CaLaSi (P63/mmc) by DFT-r2SCAN → cell volume per atom 27.2 Å3/atom
RhLa (P6_3/mmc, no. 194) by DFT-r2SCAN → volumetric mass density 8.07 g/cm3, cohesion energy 5.21 eV/atom, Fermi-level density of states 0.235 per eV per atom
CaLi2O2 (P-3m1, no. 164) by DD-r2SCANH → bandgap difference (lowest direct − fundamental, DD-r2SCANH) 0.24 eV
MgBeC (P4/nmm) by DFT-r2SCAN → magnetic moment per atom 0.00 μB/atom
Lu3SbS6 (R3, no. 146) by r2SCAN+rVV10 → calculated smallest valence-to-conduction band separation at the same k-point 2.30 eV
LiCsH2 (Pmna, no. 53) by DFT-r2SCAN → heat of formation -0.31 eV/atom
Ge grown at 720 °C and doped with Ga to 10^20.11 cm⁻³ by r2SCAN (remark: in holes, at the solubility limit) → log₁₀(doping limit/cm⁻³) 20.83
Ru4LaCsAs4 (P4/mmm, no. 123) by DFT-PBE → cell volume per atom 22.3 Å3/atom
PtS2 (P2_1/c, no. 14) by r2SCAN+D4 → cell volume per atom 19.7 Å3/atom; vs experiment: PtS2 (P-3m1): volume 18.26 Å³/atom (diffraction)
L12 LaPb3 (Pm-3m), (221) surface by DFT-PBE → surface energy 0.52 J/m2
EuHCl (P4/nmm, no. 129) by DFT-r2SCAN → A({001})/A_total from the Wulff construction 47 %
GaCl (C2/m, no. 12) by DFT-HSE06 → calculated band-gap energy 1.26 eV